monoclinic Ag3RhBr6 in P21/c by r2SCAN → V/N 24.7 Å3/atom
tetragonal LaNiSi in I41md by r2SCAN → V/N 20.4 Å3/atom
L12 Pt3In in Pm-3m by PBE → V/N 16.6 Å3/atom [measured: volume = 15.86 Å³/atom (diffraction)]
tetragonal ThNBr in P4/nmm by r2SCAN+D4 → V/N 21.5 Å3/atom
delta-TiH2, without spin polarization by r2SCAN+rVV10 → V/N 7.1 Å3/atom [measured: TiH2 (Fm-3m): volume = 7.42 Å³/atom (diffraction)]
rhombohedral Th2O2NF in R3m by HSE06 → V/N 14.9 Å3/atom
rhombohedral CaHfN2 in R-3m by r2SCAN → V/N 13.0 Å3/atom
monoclinic Fe2SbTe3 in Pm by r2SCAN → V/N 21.4 Å3/atom
tetragonal LaNiZnGe2 in I4mm by r2SCAN → V/N 18.5 Å3/atom
hexagonal BaAuSi in P-6m2 by PBE → V/N 27.5 Å3/atom
zincblende GaP by r2SCAN → V/N 20.2 Å3/atom [measured: volume = 20.24 Å³/atom (diffraction)]
Li3N in Pm-3m by r2SCAN+rVV10 → V/N 14.3 Å3/atom [measured: Li3N (P6/mmm): volume = 11.36 Å³/atom (diffraction)]
rhombohedral KErTe2 in R-3m by r2SCAN+rVV10 → V/N 34.2 Å3/atom [measured: volume = 34.06 Å³/atom (diffraction)]
monoclinic RbAcMo2O8 in C2/m by r2SCAN → V/N 17.8 Å3/atom
rhombohedral Hg2GaTaO6 in R-3 by r2SCAN+rVV10 → V/N 11.6 Å3/atom
tetragonal AcPd2Zn2 in I4/mmm by r2SCAN → V/N 20.4 Å3/atom
SiB6S4 in P-3m1 by r2SCAN → V/N 15.7 Å3/atom
tetragonal Tl2Zn3S4 in P-4m2 by r2SCAN → V/N 22.7 Å3/atom
ScPdAu2 in I4/mmm by r2SCAN → V/N 17.0 Å3/atom
Ga3AlO6 in Cm by r2SCAN → V/N 10.2 Å3/atom
NaLiAu in Pnma by r2SCAN → V/N 20.5 Å3/atom
RaPd2Ga2 in C2/c by r2SCAN → V/N 24.1 Å3/atom
hexagonal Rh3B2Bi in P-6m2 by r2SCAN+rVV10 → V/N 13.5 Å3/atom
orthorhombic TlOF in Pbcm by r2SCAN+rVV10 → V/N 13.7 Å3/atom
hexagonal AgRhO2 in P63/mmc by r2SCAN+rVV10 → V/N 12.6 Å3/atom
B4AsP3 in I-42m by r2SCAN → V/N 12.1 Å3/atom
orthorhombic Ba2CuO2At in Pmmn by r2SCAN+rVV10 → V/N 29.9 Å3/atom
orthorhombic Ho2Ni2Pb in Cmmm by r2SCAN → V/N 20.3 Å3/atom
orthorhombic PdAl3 in Cmcm by r2SCAN → V/N 16.8 Å3/atom
orthorhombic CuZn2AlS4 in Pnma by r2SCAN+rVV10 → V/N 19.1 Å3/atom
tetragonal YRe4Al8 in I4/mmm by r2SCAN → V/N 16.2 Å3/atom
Cs2GeF6 in Fm-3m by r2SCAN → V/N 20.1 Å3/atom [measured: volume = 20.18 Å³/atom (diffraction)]